First-principles data

1. Bi2 O2 Se1 [I4/mmm], -1.6% uniaxial strain parallel to [001]: PBEsol energy relative to the unstrained structure 1.753 meV/atom, longitudinal stress in uniaxial tension (+) or compression (−) -1.768 GPa
2. ScAlBN3 [P3m1], on the lattice of GaAlBN3: AM05 calculated smallest direct gap 2.784 eV
3. B2 Se3 [R-3c]: r2SCAN+rVV10 V/N 21.3 Å³ per atom
4. Ag1 Cs2 S4 Ta1 [Fddd], +1.5% uniaxial strain parallel to [100]: PBEsol V/N 31.8 Å³ per atom [observed: unstrained Ag1 Cs2 S4 Ta1 (Fddd): volume = 32.40 Å³/atom (diffraction)]
5. HfSnSe4, sheet, +0.5% biaxial strain in its plane: PBE work function Φ 5.83 eV
6. Al1 In1 O3 [P6_3/mmc], P = 3 GPa: PBE+D3 conduction-band effective mass 0.27 m₀
7. Ge2 Pb1 Sn1 [Pmm2]: MACE-MPA-0 (machine-learned potential) bulk modulus B 37 GPa
8. Si6 Ta2 V1 [C222]: PBE V/N 14.2 Å³ per atom